Within optB88-vdW, NbWS<sub>4</sub> in Pm (remark: doubtful: it includes the strain energy of another functional's geometry) is found to have a formation energy per atom of -1.1 eV per atom.
The (10-10) surface of PdNi in R-3m (5.4 Å film) was studied in PW91, where its net magnetization equals 0.6 Bohr magnetons per atom.
The (11-20) surface of GaIn3As4 in R3m (10.8 Å film) was studied in r²SCAN, where its CBM depth below vacuum equals 4.2 eV.
Within GGA-PBEsol, the (110) surface of 3C-SiC in F-43m (7.7 Å film, hydrogen-capped) is found to have a γ (relative to bulk and molecular H<sub>2</sub>) of -0.044 J/m^2.
Within GGA-PBE, Cs2PbGeI2Br4 in I4/mmm is found to have an average electron effective mass of 0.09 m0.
Within HSE06@PBE, InGaAlAs<sub>3</sub> in Cm is found to have a calculated band-gap energy of 1.0 eV.
A neutral Ge-on-Si antisite (site 3 of 13) in GeSi13 in Cm (42-atom cell) was studied in GGA-PBEsol, where its mean outward relaxation of the nearest neighbours around the defect equals 0.035 Å and its max. displacement of host atoms equals 0.036 Å.
an α-Li<sub>2</sub>O(111) slab (slab thickness = 10.5 Å) was studied in r²SCAN, where its ionization potential (IP) equals 4.1 eV.
The (11-20) surface of CuAgBr2 in R3m (4.1 Å film) was studied in PBE+D3(BJ) (remark: doubtful: it includes the strain energy of another functional's geometry), where its E<sub>surf</sub> equals 0.2 J/m^2.
Within GGA-PBEsol, a neutral Ge vacancy defect (site 7 of 9) in SnGe<sub>9</sub> in Cm (30-atom cell, Sn-rich growth conditions) (remark: doubtful) is found to have an energy of formation of 1.7 eV.
A sheet of rhombohedral MoS<sub>2</sub> (2 ML) was studied in PBE+D3(BJ) (remark: doubtful), where its CBM depth below vacuum equals 4.2 eV. In experiments on MoS2 (P63/mmc), the electron affinity is 4 eV.
Mg<sub>2</sub>AlInP<sub>2</sub>O<sub>10</sub> in P2<sub>1</sub> was studied in RPBE, where its average electron effective mass equals 0.56 m0.
Within GGA-PBE, PbSiC<sub>2</sub> in P3m1 is found to have an a-axis lattice constant of 3.406 Å, a lattice parameter c of 5.702 Å, a density of 7.515 g/cm3, an average nearest-neighbor distance of 1.988 Å and a shortest nearest-neighbor distance of 1.859 Å.
Within DFT-LDA, a TiSiO<sub>4</sub>(010) slab in Cmmm (slab thickness = 9.4 Å) is found to have a calculated band-gap energy of 0.6 eV.
Within DFT-LDA, a Ni<sub>2</sub>Al<sub>5</sub>(11-20) slab in R-3m (slab thickness = 4.2 Å) is found to have an E<sub>surf</sub> of 1.6 J/m^2.
Within GFN1-xTB (tight binding), wurtzite GaAs in P63mc is found to have a volume per atom of 24 Å³/atom. Experimentally, GaAs (F-43m) has a volume of 22.59 Å³/atom (diffraction).
Within GFN1-xTB (tight binding), Ga<sub>2</sub>BAl<sub>3</sub>As<sub>6</sub> in P31m is found to have a volume per atom of 21 Å³/atom.
Co<sub>2</sub>NiSi<sub>6</sub> in I4/mmm was studied in r²SCAN (remark: doubtful: it includes the strain energy of another functional's geometry), where its formation energy per atom equals -0.4 eV per atom.
The (10-10) surface of In in P63/mmc (11.4 Å film) was studied in PBE+rVV10L, where its N(E) within ~0.2 eV of E<sub>F</sub> equals 0.505 states/eV per atom.
Within HSE, a neutral Cd-on-Hg antisite in Cs<sub>4</sub>HgCdTe<sub>2</sub> in R-3m (32-atom supercell under -2% (0001) biaxial strain ({111} of the parent cubic lattice)) is found to have a calculated width of the largest electronic gap close to E<sub>F</sub> of 2.168 eV and a calculated HOMO-LUMO gap of 2.168 eV.
Within GGA-PBEsol, LiSi<sub>2</sub>N<sub>3</sub> in Cmc2<sub>1</sub> is found to have a density of 2.989 g/cm3, an average nearest-neighbor distance of 1.773 Å, an a-axis lattice constant of 9.230 Å, a cell length b of 5.293 Å, a lattice parameter c of 4.782 Å and a mean nearest-neighbour (NN) distance of lithium for a coordination number of 5 of 2.253 Å. In the lab, it shows a = 9.213, b = 5.298, c = 4.78 Å (293 K, powder XRD, on the paper's own axes).
A neutral Ni-on-Pt antisite in PtNiSi<sub>2</sub> in P4mm (32-atom supercell, elemental reference states) was studied in DFT-LDA, where its energy of formation equals 0.2 eV.
Within r²SCAN, a sheet of Hf<sub>4</sub>Te<sub>7</sub>S is found to have an ionization potential (IP) of 4.9 eV.
A sheet of BN in P-6m2 (2 ML) was studied in DFT-LDA, where its harmonic mean of the directional hole effective masses equals 1.237 m0.